DFT results

According to r2SCAN+rVV10, Ti3SnC (Pm-3m) has a max. atomic moment of 0.41 Bohr magnetons, a magnetization of 0.00 T, a magnitude of the spin polarization at the Fermi level of 0.0 % and a min(E_non-FM) − E_FM of -11 meV per magnetic atom.

According to r²SCAN, Li₃MnCuAs₂ (Pmm2) has a max. atomic moment of 4.01 Bohr magnetons, a magnetization of 0.00 T and a min(E_non-FM) − E_FM of -163 meV per magnetic atom.

At the r2SCAN+rVV10 level, RbMnBi (P4/nmm) shows a max. atomic moment of 4.37 Bohr magnetons, a magnetization of 0.00 T and a min(E_non-FM) − E_FM of -221 meV per magnetic atom. Measurements on RbMnBi (P4/nmm) find an ordered moment of 4.24 μB (powder, for Mn, 4.2 K, neutron diffraction).

At the r²SCAN level, Ba2PtGa (R3m) shows a max. atomic moment of 0.06 Bohr magnetons, a magnetization of 0.05 T and a magnitude of the spin polarization at the Fermi level of 12 %.

At the r2SCAN+U level, LiCr2SbO6 (R3) shows a max. atomic moment of 2.48 Bohr magnetons, a magnetization of 0.68 T and a min(E_non-FM) − E_FM of 2 meV per magnetic atom.

According to r²SCAN, Na4Zn3Ni9O16 (P-1) (remark: the magnetic order is undecided) has a max. atomic moment of 1.61 Bohr magnetons and a min(E_non-FM) − E_FM of -55 meV per magnetic atom.

According to GGA-PBEsol, ZrCrB₄ (Cmmm) has a max. atomic moment of 0.61 Bohr magnetons, a magnetization of 0.00 T, a magnitude of the spin polarization at the Fermi level of 0.0 % and a min(E_non-FM) − E_FM of -20 meV per magnetic atom.

According to r²SCAN, Ba7NiGe (P-6m2) has a max. atomic moment of 0.21 Bohr magnetons, a magnetization of 0.03 T and a magnitude of the spin polarization at the Fermi level of 23 %.